Computed values

kotulskite (PdTe) [P63/mmc] / rev-vdW-DF2 / lowest zone-centre optic mode frequency (negative when imaginary): 79.06 cm^-1
B3 zinc oxide, (111)-plane biaxial strain: +3% / PBEsol / lowest zone-centre optic mode frequency (negative when imaginary): 352.8 cm^-1 / direction-averaged lattice contribution to the thermal conductivity at 300 K: 46.51 W/m-K / in-plane (⊥ c) lattice thermal conductivity at 300 K: 48.10 W/m-K / c-axis lattice thermal conductivity at 300 K: 43.33 W/m-K / average κL at 300 K (isotopically pure): 50.57 W/m-K; vs experimental value: unstrained ZnO (P63mc): thermal conductivity 55 W/(m K) (along c, 295 K, time-domain thermoreflectance); unstrained ZnO (wurtzite, P63mc): thermal conductivity 0.54 W/(cm K) (300 K), thermal conductivity 60 W/(m K) (in the basal plane)